First-principles data

Ru2CdAl3 (Cmmm, No. 65) / HSE / near-Fermi-level density of states (DOS, window half-width ≈ 0.2 eV): 0.255 states/eV per atom
Ce2TeH4 (R-3m) / HSE / magnetization M: 0.29 Bohr magnetons per atom
TaRuP (F-43m, No. 216) / GGA-PBEsol / electron effective mass: 0.29 m0
C2BiO3 (C2/m) / rVV10 / formation energy: -0.97 eV/atom
SrYSi4 (I-4m2, No. 119) / MS-B86bl / near-Fermi-level density of states (DOS, window half-width ≈ 0.2 eV): 0.301 states/eV per atom
TiAu4Al3 (P4/mmm) / HSE / cell volume per atom: 16.3 A^3/atom
TeO3 (Pnnm, No. 58) / optB88-vdW / cell volume per atom: 12.8 A^3/atom [measured: TeO3 (R-3c): volume = 11.27 Å³/atom (diffraction)]
Ge3Si2C (I-4m2, No. 119), external pressure of 2.5 GPa / N12-SX (remark: doubtful) / calculated band-gap energy: 0.31 eV
FeV (Pm-3m), -2% biaxial strain in the (001) plane / LDA / calculated band-gap energy: 0.00 eV
Mg3BN3 (P4/mmm) / PET-OMat-S (machine-learned potential) / compression modulus: 111 GPa
Hf4PtPd (P4/mmm, No. 123), -1.2% uniaxial deformation along [001] / PET-OMAD-S (machine-learned potential) / softest optical mode frequency at q = 0 (negative if unstable): 61.94 1/cm
SiC (Imm2, No. 44), external pressure of 8 GPa / HSE / calculated band-gap energy: 0.98 eV [measured: SiC (2H, P63mc) at ambient pressure: band gap = 3.2 eV]
PdNiGe (P4/nmm, No. 129), under uniaxial strain of +1.5% in the [110] direction, other dimensions fixed / LDA / near-Fermi-level density of states (DOS, window half-width ≈ 0.2 eV): 0.163 states/eV per atom / strain energy: 2.655 meV/atom / uniaxial stress σ (positive in tension): 4.303 GPa
Ba4Tl3InBi4 (Cm, No. 8) / MACE-MPA-0+D3(BJ) (machine-learned potential) / cell volume per atom: 38.6 A^3/atom
Na2SnGeI6 (R3, No. 146) / HISS (remark: doubtful: this method may have relaxed the cell to another structure than the given one; without LO-TO splitting) / ω_max(Γ): 172 1/cm
Nb2GaP (R-3m), on the lattice of Zr2GaP / HSE / near-Fermi-level density of states (DOS, window half-width ≈ 0.2 eV): 0.561 states/eV per atom / mean Fermi velocity ⟨vF⟩: 4.392 10⁵ m/s